C19H21NO3 (P1): calculated and measured properties

Volume
- calculated, r2SCAN+rVV10: 8.57 Å³/atom
- expt.: 8.97 Å³/atom (100 K, diffraction)